Calculations on TmFeO₃ in Pnma with HSEsol (remark: 4f levels left out) yield a computed band gap of 3.54 eV. With revPBE+D3, we obtain for Na6Si3OS8 in P21/c a volume per atom of 20.6 Å3/atom. With HSE06 with spin-orbit coupling, we obtain for In₂BP₃O₁₂ in P6₃/m (on the r2SCAN structure) a computed direct gap E_g^dir of 6.05 eV. With B3LYP, we obtain for Mg₁₀Si₃O₁₄(OH)₄ in Pnn2 a formation energy from the elements of -2.71 eV atom⁻¹. Experimentally, Mg10Si3O14(OH)4 (superhydrous B, Pnnm) has a formation enthalpy of -9328 kJ/mol (298 K, drop-solution calorimetry). With LAK, we obtain for BaB₆ in Pm-3m (on the r2SCAN structure) a computed band gap of 0.25 eV. With vdW-DF2, we obtain for Cs₂HgSe₂ in Pbam a unit cell dimension a of 8.550 angstrom, a unit-cell edge length b of 10.650 angstrom and a unit cell dimension c of 4.915 angstrom. Experiment gives it a = 8.185, b = 10.33, c = 4.711 Å (single crystal, 100 K, single-crystal X-ray diffraction, on the paper's own axes). With G0W0 from HSE06, we obtain for Y3Ga5O12 in Ia-3d (on the r2SCAN structure) a computed band gap of 6.51 eV. Experiment gives Y3Ga5O12 (Ia-3d) an optical gap of 5.93 eV (8 K, host exciton peak). Calculations on T1-Mo₅Si₃ with r2SCAN+rVV10 yield a formation energy from the elements of -0.41 eV atom⁻¹. Measurements on it find a formation enthalpy of -309.6 kJ/mol (298 K, Knudsen effusion).